Sr2InTaO6 (P21/c) by r2SCAN -> cell volume per atom 13.4 Å³/atom; vs expt.: volume = 13.35 Å³/atom (diffraction)
orthorhombic SnLi6Ge2O9 (No. 36) by r2SCAN -> cell volume per atom 11.0 Å³/atom
rhombohedral ordered Zr0.5Ti0.5N (No. 166) by r2SCAN -> cell volume per atom 10.8 Å³/atom
hexagonal Ni2SbTe2 (No. 186) by r2SCAN -> cell volume per atom 21.4 Å³/atom; vs expt.: Ni2SbTe2 (P63/mmc): volume = 20.63 Å³/atom (diffraction)